DFT results

crystal & symmetry & method & remark & result & expt. \\
\hline
LaRuF6 & Fm-3m & HSE & - & largest absolute integrated magnetization in any Ru atomic sphere 0.65 μB & - \\
FeNiCsF6 & Imma, no. 74 & HSE & - & largest absolute integrated magnetization in any Fe atomic sphere 4.11 μB; largest absolute integrated magnetization in any Ni atomic sphere 1.75 μB; largest absolute integrated magnetization in any F atomic sphere 0.14 μB & - \\
CaCrO5P & C2/c, no. 15 & HSE & - & largest absolute integrated magnetization in any Cr atomic sphere 2.30 μB & - \\
CrTmTeO6 & P-31c, no. 163 & HSE & 4f moments left out & largest absolute integrated magnetization in any Cr atomic sphere 2.45 μB & - \\
W2P3O12 & R-3, no. 148 & HSE & - & largest absolute integrated magnetization in any W atomic sphere 0.95 μB & - \\
MnP3O9 (manganese(III) metaphosphate) & Pccn, no. 56 & HSE & - & largest absolute integrated magnetization in any Mn atomic sphere 3.34 μB & - \\
CuPbK2F8 & P-1, no. 2 & HSE & - & largest absolute integrated magnetization in any Cu atomic sphere 0.79 μB & - \\
Co6O5F7 & P1, no. 1 & HSE & - & largest absolute integrated magnetization in any Co atomic sphere 3.03 μB; largest absolute integrated magnetization in any O atomic sphere 0.33 μB & - \\
FePO4 (ferric phosphate) & P-1, no. 2 & HSE & - & largest absolute integrated magnetization in any Fe atomic sphere 3.95 μB; largest absolute integrated magnetization in any O atomic sphere 0.10 μB & FePO4 (Pnma): ordered moment = 4.15 μB (for Fe, at 2 K, by neutron diffraction, on a powder) \\
Cr3B7O13Br & F-43c & HSE & - & largest absolute integrated magnetization in any Cr atomic sphere 3.17 μB & - \\
KAgScBr6 & C2 & HSE & - & largest absolute integrated magnetization in any Ag atomic sphere 0.33 μB; largest absolute integrated magnetization in any Br atomic sphere 0.13 μB & - \\
ScCuF5 & C2/c, no. 15 & HSE & - & largest absolute integrated magnetization in any Cu atomic sphere 0.83 μB & - \\